Computed values

| compound | symmetry | system | theory | remark | volume [A^3/atom] | experiment |
|---|---|---|---|---|---|---|
| Hf2TaNiSi4 | Pmm2 | - | r²SCAN | - | 15.5 | - |
| Co | Fm-3m | - | AM05 | - | 10.3 | volume = 11.17 Å³/atom (diffraction) |
| C | R-3m | - | vdW-DF3-opt1 | - | 8.9 | C (Fd-3m): volume = 5.67 Å³/atom (323 K, diffraction) |
| C4H8N10O8 | P-1 | - | r²SCAN+D3(BJ) | - | 9.5 | volume = 9.79 Å³/atom (296 K, diffraction) |
| cubic Au₂Se | Pn3̄m, no. 224 | - | AM05 | - | 29.3 | - |
| orthorhombic VNbO₄ | Cmmm, no. 65 | - | r²SCAN | - | 11.0 | - |
| trigonal MgBe₂Zn₃Te₆ | P3m1, no. 156 | - | HSE06 | - | 27.4 | - |
| tetragonal Al₄MnPd₅ | P4/mmm, no. 123 | - | SevenNet-l3i5 (machine-learned potential) | not the ground state; doubtful: it relaxed to a cell whose proportions differ from the given one's by over 8% | 14.7 | - |
| orthorhombic GeSe₂ | Fdd2, no. 43 | - | r²SCAN | - | 30.5 | - |
| YGaO3 | Imma | - | GGA-PBEsol | - | 11.0 | - |
| SiSe2 | I-42d | at 6 GPa | GGA-PBEsol | - | 21.3 | SiSe2 (Ibam) at ambient pressure: volume = 28.28 Å³/atom (diffraction) |
| orthorhombic Cu₂ZnTiS₂Se₂ | Fmm2, no. 42 | - | HSE06 | - | 20.7 | - |
| orthorhombic RuAl₂ | Pnma, no. 62 | - | optB88-vdW | - | 14.3 | - |
| CuIn6Sb2 | P-62c | - | GGA-PBEsol | - | 24.9 | - |
| cubic BaVS₃ | Pm3̄m, no. 221 | - | GGA-PBEsol | - | 20.4 | BaVS3 (P63/mmc): volume = 21.97 Å³/atom (diffraction) |
| tetragonal MgIn₂SnN₄ | I4̄2m, no. 121 | - | GGA-PBEsol | - | 14.7 | - |
| hexagonal WNb₃Se₈ | P6̄m2, no. 187 | - | rev-vdW-DF2 | - | 21.7 | - |
| orthorhombic K₂ZnS₂ | Ibam, no. 72 | - | GGA-PBEsol | - | 25.5 | - |
| monoclinic Cu₂HgSnSSe₃ | Cm, no. 8 | uniaxial strain ε = -0.5% along [001] | GGA-PBEsol | - | 23.3 | - |
| Cs2ReF6 | P-3m1 | - | LDA | - | 17.0 | - |
| monoclinic Cu₄Si₂SeSTe₄ | Cm, no. 8 | - | HSE06 | - | 23.7 | - |
| orthorhombic Sc₃Pb₇ | Cmmm, no. 65 | - | PET-OMat-S (machine-learned potential) | - | 27.3 | - |
| orthorhombic Ni₃Cu₃Ga₂ | Pmmm, no. 47 | - | HSE06 | - | 11.7 | - |
| tetragonal Ti₆ZnSn | P4/mmm, no. 123 | uniaxial strain ε = -2% along [001] | GGA-PBEsol | - | 16.4 | - |